Computed values

hexagonal AuAl6Si2 (space group No. 189); MACE-MPA-0 (machine-learned potential); V/N: 16.8 Å³ per atom
γ-GeTe (space group No. 62); rVV10 (remark: doubtful: a label or description may not fit the structure that was computed; without LO-TO splitting); top zone-centre optical mode: 140 cm⁻¹; vs experiment: GeTe (rhombohedral, R3m): highest zone-centre phonon = 123 cm⁻¹ (A1 mode, Raman)
tetragonal Hf2NbCN2 (space group No. 139); r2SCAN meta-GGA; electrical resistivity at 300 K: 23.3 μΩ·cm
cubic Li9NSe3 (space group No. 221); r2SCAN meta-GGA; enthalpy of formation: -1.16 eV atom⁻¹
trigonal TiGe2O6 (space group No. 162); rigid-ion Morse (force field); C44: 120.1 GPa; Hill-averaged Poisson ratio: 0.271; longitudinal wave speed cL in a polycrystal: 8.740 km/s; shear sound speed (polycrystalline): 4.902 km/s; Debye temperature derived from elastic moduli: 759.2 K
tetragonal LaRu2Si2N (space group No. 139); vdW-DF3-opt1; V/N: 16.0 Å³ per atom
RhAsTe (space group P213); DD-RSH-CAM+SOC; calculated Eg^dir: 1.161 eV
tetragonal ZrPd2Ag (space group No. 139); r2SCAN meta-GGA; density of electronic states g(E) within roughly 0.2 eV on either side of the Fermi level: 0.389 states/eV per atom; Fermi velocity averaged over the Fermi surface: 5.329 10⁵ m/s; isotropically averaged Drude plasma energy: 4.528 eV; intraband plasma frequency ωp (E ∥ ab): 4.609 eV; ħω_p,c: 4.363 eV; orientation-averaged ρλ product: 14.57 10⁻¹⁶ Ω m²
rhombohedral Sr2AuO2I (space group No. 166); GGA-PBEsol; bulk modulus B0: 49 GPa
hexagonal RhP (space group No. 194); GGA-PBEsol; V/N: 14.2 Å³ per atom
tetragonal ordered Ti0.5Hf0.5O2 (space group No. 88), keeping the TiGeO4 lattice; SevenNet-0 (machine-learned potential); wavenumber of the lowest-lying optical phonon at the Brillouin zone centre (negative if imaginary): 100.1 cm⁻¹
monoclinic ZnCdAl2As2O2 (space group No. 4); PBEsol0; calculated electronic band gap: 1.91 eV
rhombohedral Y2LuAlO6 (space group No. 148); HSE06 hybrid DFT; calculated electronic band gap: 5.86 eV
cubic CaMg7Se8 (space group No. 216); MS2 (remark: doubtful); directionally averaged hole effective mass (harmonic mean): 0.967 m_0
rhombohedral BaIrNiAu (space group No. 160); rMS-RPBEl; density of electronic states g(E) within roughly 0.2 eV on either side of the Fermi level: 0.565 states/eV per atom; Fermi velocity averaged over the Fermi surface: 3.313 10⁵ m/s
trigonal YScAu2Ge2 (space group No. 156); GGA-PBEsol; arithmetic mean of the Voigt and Reuss shear moduli: 53.08 GPa; E_VRH: 137.1 GPa; C11: 199.7 GPa; C12: 109.0 GPa; C13: 62.55 GPa; C33: 145.8 GPa
monoclinic InGaAl2P4 (space group No. 8); DFT-LDA (remark: doubtful: it includes the strain energy of another functional's geometry); enthalpy of formation: -0.44 eV atom⁻¹
rock-salt GaP (space group Fm-3m); HSE06 hybrid DFT (remark: doubtful: it includes the strain energy of another functional's geometry); energy difference ΔE with respect to the zincblende phase: 520.8 meV per atom
hexagonal SrPdP (space group No. 194); r2SCAN meta-GGA; lattice parameter a: 4.134 Å; c lattice constant: 8.936 Å; ρ_calc: 5.652 g/cm3; average nearest-neighbor distance: 2.681 Å
tetragonal MnSnN2 (space group No. 122), keeping the ZnSnN2 lattice; GGA-PBEsol; density of electronic states g(E) within roughly 0.2 eV on either side of the Fermi level: 0.301 states/eV per atom; spin polarization near EF: 44.76 %; largest local spin magnetic moment μ_spin: 3.809 Bohr magnetons
tetragonal CeAgO (space group No. 129); GGA-PBEsol; ρ_calc: 7.787 g/cm3; average nearest-neighbor distance: 2.518 Å; lattice parameter a: 3.892 Å; c lattice constant: 7.433 Å; ⟨d⟩ from the Ce site to its 4 NNs: 2.291 Å
orthorhombic In3Al2N4Sb (space group No. 44); r2SCAN meta-GGA; V/N: 17.7 Å³ per atom
trigonal RbCdIrBr6 (space group No. 149); TM (remark: doubtful); directionally averaged hole effective mass (harmonic mean): 2.525 m_0
cubic ZnTe (space group No. 216); DD-r2SCANH; calculated Eg^dir: 2.496 eV; vs experiment: band gap = 2.26 eV